DFT results

Calculations on NbS2 (space group P-3m1) (+2% biaxial strain in the (0001) plane) with PBE+D3(BJ) yield a lowest optical phonon at the zone centre (negative if imaginary) of 218.6 cm⁻¹.

With DFT-PBEsol, we obtain for 2H-Si (+1.6% uniaxial strain along [0001]) (remark: without LO-TO splitting) a highest zone-center phonon of 501 cm⁻¹. In experiments on unstrained Si (4-layer polytype, P63/mmc), the highest zone-centre phonon is 516 cm⁻¹ (powder, Raman at room temperature).

With PET-OMat-S (machine-learned potential), we obtain for tetragonal Al₂MnLa₃O₉ (space group P4/mmm) a bulk modulus of 171 GPa.

With DFT-PBEsol, we obtain for hexagonal ordered W₀.₈Mo₀.₂N (space group P6̄m2) (-0.5% uniaxial strain along [0001]) a density of states within about 0.2 eV of the Fermi level of 0.521 states/eV per atom, an energy relative to the unstrained cell of 0.426 meV/atom and a uniaxial stress, positive in tension of -2.468 GPa.

Calculations on diaspore (HAlO₂) (space group Pnma) with PBEsol+D3(BJ) yield a computed smallest direct gap of 5.963 eV.

Calculations on monoclinic ordered SnS₁.₂₅Se₀.₇₅ (space group Pm) (Pm order with 46% unlike pairs) with r²SCAN+D3(BJ) yield a volume of 24.3 Å³ per atom.

Calculations on tetragonal ordered Hf₀.₅Zr₀.₂₅Ti₀.₂₅O₂ (space group P4̄2m) (-1.5% biaxial strain in the (001) plane) with PET-OMat-S (machine-learned potential) yield an energy relative to the unstrained cell of 6.390 meV/atom and a mean in-plane stress, positive in tension of -6.196 GPa.

Calculations on zinc-blende FeN (space group F-43m) (-2.4% biaxial strain in the (001) plane) with DFT-PBE yield a lowest optical phonon at the zone centre (negative if imaginary) of 634.5 cm⁻¹.

With DFT-PBE, we obtain for a free-standing 2D crystal of ordered SnS₁.₅Te₀.₅ (remark: doubtful: the cells may differ in a second way, such as a distortion that only some of them made, so their differences needn't come from the stated change) a work function of 5.04 eV.

With DFT-PBE, we obtain for hexagonal Ca₄RbAsO₃ (space group P6̄m2) (+0.8% uniaxial strain along [0001]) a lowest optical phonon at the zone centre (negative if imaginary) of -30.63 cm⁻¹, a mean electronic relative permittivity of 4.361 and a long-wavelength refractive index (mean over directions) of 2.088.

Calculations on a free-standing 2D crystal of ZnSiS₃ with DFT (r2SCAN) yield a density of states within about 0.2 eV of the Fermi level of 0.192 states/eV per atom.

With DFT-PBEsol, we obtain for rhombohedral CuHV₂O₆ (space group R3) a computed band gap of 0.44 eV.

Calculations on tetragonal ordered Sn₀.₁Si₀.₄Ge₀.₅ (space group I4̄) with DFT-PBEsol yield an elastic constant C13 of 50.19 GPa, an elastic constant C33 of 125.8 GPa, an elastic constant C44 of 62.01 GPa, a Poisson's ratio (Hill average) of 0.225, a Vickers hardness (empirical estimate) of 7.650 GPa and a longitudinal speed of sound in a polycrystal of 5.720 km/s.

With DFT (LDA), we obtain for Cd2PCl (space group P4mm) an electron effective mass of 0.23 electron masses.

Calculations on Ti3AlN (space group Pm-3m) (+1.5% biaxial strain in the (001) plane) with DFT (r2SCAN) yield an energy relative to the unstrained cell of 2.215 meV/atom and a mean in-plane stress, positive in tension of 2.053 GPa.

With RPBE+D3, we obtain for trigonal SnO₂ (space group P3₂21) an energy relative to the C2221 structure of -71.92 meV/atom.

With DFT (LDA), we obtain for tetragonal Hf₂N (space group P4₂/mnm) (on the lattice of Ti2N) (remark: doubtful: the average over energy may be far from the value at the Fermi level itself, and can even change the other way) a density of states within about 0.2 eV of the Fermi level of 0.450 states/eV per atom.

Calculations on Ru (+1.5% biaxial strain in the (0001) plane) with PET-MAD-S 1.6 (machine-learned potential) yield an energy relative to the unstrained cell of 10.04 meV/atom and a mean in-plane stress, positive in tension of 7.741 GPa.

Calculations on Ga3Al3P5Sb (space group P3m1) with PBE+D4 yield a computed band gap of 0.00 eV.

Calculations on W3MoO12 (space group Amm2) (+2.4% uniaxial strain along [010]) with DFT-PBE yield an energy relative to the unstrained cell of 5.168 meV/atom and a uniaxial stress, positive in tension of 4.968 GPa.

With DFT-PBEsol, we obtain for a sheet of WMoO6 (+2% uniaxial strain in its plane, at right angles to a shortest lattice vector, other dimensions held) (remark: doubtful) an electron affinity of 7.28 eV.

Calculations on trigonal Zn₃SeTe₂ (space group P3m1) with DFT-PBEsol yield a volume of 26.1 Å³ per atom.

Calculations on monoclinic Hf₃CN₂ (space group C2/m) (-3% biaxial strain in the (001) plane) with PET-MAD-S 1.6 (machine-learned potential) yield an energy relative to the unstrained cell of 39.12 meV/atom and a mean in-plane stress, positive in tension of -18.75 GPa.

Calculations on hexagonal BeGeN₂ (space group P6̄m2) with PBE+D3(BJ) (remark: doubtful) yield a lattice constant a of 3.046 Å and a mean distance to the nearest neighbour of 1.758 Å.

Calculations on hexagonal GaCaLi (space group P6̄m2) (-1.6% biaxial strain in the (0001) plane) with DFT-PBEsol (remark: doubtful) yield a density of states within about 0.2 eV of the Fermi level of 0.891 states/eV per atom and an energy relative to the unstrained cell of 3.023 meV/atom.

Calculations on cubic TiSrO₃ (+1.5% biaxial strain in the (001) plane) with DFT-PBEsol (remark: without LO-TO splitting) yield a highest zone-center phonon of 536 cm⁻¹. Experimentally, unstrained TiSrO3 (cubic perovskite, Pm-3m) has a highest zone-centre phonon of 546 cm⁻¹ (earlier experimental reports).

Calculations on alpha-Si3N4 (space group P31c) (+2.4% uniaxial strain along [11-20], other dimensions held) with PBE0@PBE yield a computed smallest direct gap of 6.610 eV. As measured, unstrained Si3N4 (P31c) has an optical gap of 5.6 eV (powder, diffuse reflectance edge).

With HSE06@PBE, we obtain for orthorhombic ordered Sn₀.₇₅Ge₀.₂₅O₂ (space group Cmmm) (-3% uniaxial strain along [001], other dimensions held) a computed band gap of 2.78 eV.

Calculations on orthorhombic ordered AlAs₀.₈₇₅P₀.₁₂₅ (space group Pmm2) with DFT-PBEsol yield a hole mass (harmonic mean over directions) of 0.243 m_e, a shear modulus (Hill average) of 40.24 GPa, a Young's modulus (Hill average) of 102.2 GPa, a Poisson's ratio (Hill average) of 0.270 and a Vickers hardness (empirical estimate) of 6.076 GPa.

With hybrid DFT (HSE06), we obtain for monoclinic Cu₃CsS₂ (space group C2/m) a computed smallest direct gap of 1.802 eV.

Calculations on monoclinic Sn₂NiCu₃Ag₂ (space group Pm) with DFT-PBEsol yield a volume of 15.1 Å³ per atom.

Calculations on trigonal NbTaVC₃ (space group P3̄m1) (P-3m1 order with 0% unlike pairs) with PET-MAD-S 1.6 (machine-learned potential) yield an energy relative to the P3m1 order of 11.50 meV/atom.